{"formula": "Mn2PtVO6", "sg": "R3", "xc": "r2SCAN+rVV10", "formation energy from the elements [eV/atom]": -1.8}
{"formula": "BaMg2Sb2", "sg": "I4/mmm", "xc": "HSE", "computed electronic band gap [eV]": 0.9}
{"formula": "pyrochlore Ru2Lu2O7", "xc": "HSE", "computed electronic band gap [eV]": 1.6}
{"formula": "copper antimony disulfide", "sg": "Pnma, no. 62", "xc": "HSE06+D3", "V/N [Å³/atom]": 20, "experimental value": "volume 20.70 Å³/atom (diffraction)"}
{"formula": "Ta2NpO6", "sg": "P4/mmm, no. 123", "xc": "r²SCAN", "V/N [Å³/atom]": 14}
{"formula": "MgNaSb", "sg": "P4/nmm, no. 129", "xc": "r²SCAN", "formation energy from the elements [eV/atom]": -0.7}
{"formula": "Al3ScC2O2", "sg": "P3m1, no. 156", "xc": "r2SCAN+rVV10", "formation energy from the elements [eV/atom]": -1.6}
{"formula": "Mn2NiSe3", "sg": "P63/mcm, no. 193", "xc": "r²SCAN", "density [g/cm³]": 5.98, "decomposition energy (negative if stable) [meV per atom]": 69, "cohesive energy per atom [eV/atom]": 3.79}
{"formula": "Ru2LaAs2", "sg": "I4/mmm, no. 139", "case": "no spin", "xc": "r²SCAN", "V/N [Å³/atom]": 19}
{"formula": "CuFeSr2As2F2", "sg": "Pccm, no. 49", "xc": "r²SCAN", "formation energy from the elements [eV/atom]": -2.0}
{"formula": "In2AuNa", "sg": "Cmcm, no. 63", "xc": "r²SCAN", "density [g/cm³]": 8.07, "cohesive energy per atom [eV/atom]": 2.71, "Fermi-level density of states [per eV per atom]": 0.31}
{"formula": "Zn4NiLa", "sg": "P-6m2, no. 187", "xc": "r²SCAN", "formation energy from the elements [eV/atom]": -0.3}